With DFT (PBE), we obtain for CsP4F13 (I-4, tetragonal) an energy of formation of -2.4 eV/atom. With PBE+D3(BJ), we obtain for HgO (P3221) a volume of 17 Å³/atom. In the lab, HgO (Imm2) shows a volume of 16.13 Å³/atom (diffraction).